Computed values

- LiZrIrNi (space group F-43m): SevenNet-l3i5 (machine-learned potential) volume per atom 15 Å3/atom
- ScZr4Zn (space group Cmmm): GGA-PBEsol Debye temperature from elastic constants 261.2 K
- CsAgC2 (space group P4/mmm): r2SCAN+rVV10 computed energy gap 2.5 eV
- AgCuAl2Te4 (space group I-42m): PET-OMat-S+D3(BJ) (machine-learned potential) c44 22.38 GPa, ν_VRH 0.357, longitudinal wave velocity of the polycrystalline aggregate 3.751 km s⁻¹, transverse wave speed c_T in a polycrystalline solid 1.767 km s⁻¹, Debye temperature from elastic constants 194.1 K
- SrRhO6I (space group P312): BLYP (remark: without LO-TO splitting) ω_max(Γ) 602 cm-1
- SnZr3CGe3 (space group P3m1): TPSS (remark: doubtful: it includes the strain energy of another functional's geometry) formation enthalpy 0.2 eV atom⁻¹
- Rb2KTcO4 (space group I-4): r2SCAN meta-GGA cell length a 6.396 Å, unit cell dimension c 7.862 Å, volumetric mass density 3.841 g/cm3, mean NN distance 2.168 Å
- ZrCu5P (space group P4/mmm): HSE06 hybrid DFT volume per atom 15 Å3/atom
- CsVI3 (space group P63/mmc): LDA+U (remark: not the ground state) volume per atom 36 Å3/atom; vs measured: volume = 38.72 Å³/atom (diffraction)
- Zr2O (space group P-3m1): r2SCAN meta-GGA density of states N(E) averaged over approximately E_F ± 0.2 eV 0.281 states/eV per atom, avg. Fermi velocity v_F 5.897 10⁵ m/s
- rhombohedral LaFeO3: r2SCAN+rVV10 spin polarisation of the electronic states near the Fermi level -17.38 %, largest atomic spin magnetic moment 3.996 μB; vs measured: LaFeO3 (orthorhombic perovskite, Pnma): ordered moment = 4.6 μB (for Fe)
- Na2GeN2 (space group I4/mmm): HSE06 hybrid DFT computed lowest direct bandgap 1.659 eV